Calculated properties

At the GGA-PBEsol level, a neutral vacant scandium site in monoclinic Al4ScLa (space group C2/m, No. 12) (36-atom supercell) shows a density of states within about 0.4 eV of the Fermi energy of 0.570 states/eV per atom. According to r2SCAN+rVV10, Sr2ScRuO6 (space group R-3) (remark: not the ground state) has a maximum spin magnetic moment on a single atom of 1.764 μ_B. In experiments on Sr2ScRuO6 (P21/c), the ordered moment is 1.97 μB (for Ru, 3 K, neutron powder diffraction). According to LDA, a neutral vacant titanium site in orthorhombic NiTiSi (space group Pnma, No. 62) (24-atom supercell) has a density of states within about 0.4 eV of the Fermi energy of 0.703 states/eV per atom. According to HSE, orthorhombic Sn4Mo3ReW4 (space group Amm2, No. 38) has a density of states within about 0.4 eV of the Fermi energy of 0.322 states/eV per atom. According to GGA-PBEsol, a zirconium-on-vanadium substitution in trigonal CV2 (space group P-3m1, No. 164) (site fraction 1/18) has a density of states within about 0.4 eV of the Fermi energy of 0.664 states/eV per atom. According to GGA-PBEsol, orthorhombic Ir7Fe5 (space group Cmmm, No. 65) (remark: not the ground state) has a density of states within about 0.4 eV of the Fermi energy of 1.233 states/eV per atom, a spin polarization near the Fermi level of 2.61 %, a shear modulus (VRH average) of 171.2 GPa, a Hill Young's modulus EH of 426.4 GPa, a maximum spin magnetic moment on a single atom of 2.010 μ_B and a Poisson's ratio νH in the Hill approximation of 0.245. According to HSE03, hexagonal Bi2RhMg6(10-10) (space group P-62m, No. 189) (14.0 Å slab) has a density of states within about 0.2 eV of the Fermi energy of 0.173 states/eV per atom. At the BEEF-vdW level, a niobium-on-bismuth substitution in rhombohedral FeBiO3 (site fraction 1/8) (remark: doubtful: it includes the strain energy of another functional's geometry) shows a substitutional energy of -2.93 eV. At the r²SCAN level, tetragonal Al2ZnHf (space group P4/mmm, No. 123) shows a density of states within about 0.4 eV of the Fermi energy of 0.237 states/eV per atom. At the GGA-PBEsol level, orthorhombic InTl2Hg3Y3Mg3 (space group Imm2, No. 44) shows a calculated density of 8.758 g/cc, a mean NN distance of 3.089 Å, an a-axis length of 5.084 Å, a unit-cell parameter b of 15.19 Å, a lattice parameter c of 7.196 Å and a mean nearest-neighbour (NN) distance of thallium for a coordination number of 8 of 3.109 Å. At the HSE level, orthorhombic CuAg4(001) (space group Cmcm, No. 63) (8.0 Å slab) (remark: doubtful: it includes the strain energy of another functional's geometry) shows a surface energy σ of 0.88 J m-2. According to vdW-DF2, an indium-on-silver substitution (site 1 of 2) in tetragonal Ag3Au12Mn (space group P4/mmm, No. 123) (site fraction 1/6) has a density of states within about 0.4 eV of the Fermi energy of 0.319 states/eV per atom, a spin polarization near the Fermi level of -13.81 %, a total spin magnetic moment of the cell of 8.738 μ_B and a maximum spin magnetic moment on a single atom of 4.183 μ_B. According to HSE, a neutral antimony antisite on the tellurium site (6-fold site) in a sheet of Bi2Sb2Se3Te3 (20-atom supercell) has a separation of the outermost nuclei along the surface normal of 7.568 Å, an average outward movement of the atoms coordinating the defect site of -0.056 Å and a maximum host-atom displacement of 0.137 Å. At the GFN1-xTB (tight binding) level, trigonal Pt2Zr2SSe7 (space group P3m1, No. 156) (remark: doubtful: it relaxed to a cell whose proportions differ from the given one's by over 8%) shows a density of states within about 0.4 eV of the Fermi energy of 0.986 states/eV per atom. According to GGA-PBEsol, orthorhombic SnMo2V3 (space group Cmmm, No. 65) has a ΔHf of -0.08 eV atom⁻¹. At the optB88-vdW level, D019 Ti3In (space group P63/mmc) shows a density of states within about 0.4 eV of the Fermi energy of 1.308 states/eV per atom.